Simulation summary

InGaAlN3 [Cm] / PBEsol (remark: doubtful) / mean electronic relative permittivity: 6.197 / long-wavelength refractive index (mean over directions): 2.489
CaB2PtO6 [R-3], +1% equibiaxial strain in (10-10) / SCAN / energy relative to the unstrained cell: 1.439 meV/atom / mean in-plane stress, positive in tension: 2.213 GPa
C54 TiSi2, -1.6% equibiaxial strain in (010) / PBE / density of states at the Fermi level: 0.374 states/eV per atom / energy relative to the unstrained cell: 10.64 meV/atom / mean in-plane stress, positive in tension: -7.601 GPa
ordered Cu2Sb0.5As0.5 [P4mm] / LAK / density of states within about 0.2 eV of the Fermi level: 0.321 states/eV per atom
ordered W0.5Mo0.5Ru3 [P-6m2], +2% equibiaxial strain in (0001) / PBEsol / volume: 14.2 Å³/atom
delafossite LaCuO2 / PBE / volume: 18.5 Å³/atom; vs measured: volume = 18.10 Å³/atom (diffraction)
CuAlGeSe4 [I-4] / PET-MAD-S 1.6 (machine-learned potential) / volume: 23.5 Å³/atom
ordered K1.5Na0.5WO3 [P-3] / PBEsol / hole mass (harmonic mean over directions): 2.439 m_e
B2 AuCd, +2.4% equibiaxial strain in (001) / PBE / volume: 19.5 Å³/atom; vs measured: unstrained AuCd (Pm-3m): volume = 18.30 Å³/atom (diffraction)
HfTaSi2 (hafnium tantalum silicide) [P4/mmm] / r²SCAN / elastic constant C13: 46.89 GPa / elastic constant C33: 347.9 GPa / elastic constant C44: 36.78 GPa / Poisson's ratio (Hill average): 0.301 / longitudinal speed of sound in a polycrystal: 4.920 km/s / transverse speed of sound in a polycrystal: 2.623 km/s
Nb4CS3 [P3m1] / r²SCAN / volume: 14.8 Å³/atom
Na5InS4 (sodium indium sulfide) [P21/m], +1.5% equibiaxial strain in (010) / PBEsol / volume: 23.3 Å³/atom
ordered Ba0.5Ca0.5Si2 [P-3m1], with the lattice vectors of BaSrSi4 / PBE / lowest optical phonon at the zone centre (negative if imaginary): 84.64 cm⁻¹
Fe2CoPd [P4/mmm] / MACE-MPA-0 (machine-learned potential) / formation energy: -0.01 eV/atom
Li2ZnOSe [P4/mmm], ε_[100] = -1.2%, uniaxial / PBE+U / volume: 12.8 Å³/atom
ordered In0.5Ga0.25Al0.25P [P-4m2], +0.5% equibiaxial strain in (001) / PET-OMat-S (machine-learned potential) / energy relative to the unstrained cell: 0.378 meV/atom / mean in-plane stress, positive in tension: 0.514 GPa
Pt3Fe [P4/mmm], +0.8% uniaxial strain along [100] / LDA / volume: 14.1 Å³/atom; vs measured: unstrained Pt3Fe (Pm-3m): volume = 14.42 Å³/atom (diffraction)
WSSe, sheet, +0.8% biaxial strain in its plane / HSE06@PBE / calculated band gap: 2.05 eV
CsPbF3 (cesium lead fluoride) [I4/mcm] / LDA (remark: doubtful: it includes the strain energy of another functional's geometry) / formation energy: -2.65 eV/atom
MgSn2Cd2S5 (magnesium tin cadmium sulfide) [Imm2], +0.8% equibiaxial strain in (010) / PBEsol / longest distance from S to its first shell of neighbours: 2.907 Å / strain normal to the (010) plane: -0.453 %
Ca2N (calcium nitride) [R-3m], at 4.5 GPa / PBEsol / calculated band gap: 0.00 eV
intermetallic PtNi2Fe3 [P3m1] / PBEsol / density: 11.28 g/cm³ / mean distance to the nearest neighbour: 2.423 Å / lattice constant a: 4.046 Å / lattice constant c: 4.986 Å / mean distance from the Pt site to its 14 nearest neighbours: 2.654 Å
ordered ZnMnSe0.5Te1.5 [P3m1], with the lattice vectors of Cd2Mn2SeTe3 / WC / density of states within about 0.2 eV of the Fermi level: 0.226 states/eV per atom / spin polarisation near the Fermi level: 8.73 % / largest spin moment on one atom: 4.575 μB
Ti4VC2N3 [R3m] / r²SCAN / volume: 9.6 Å³/atom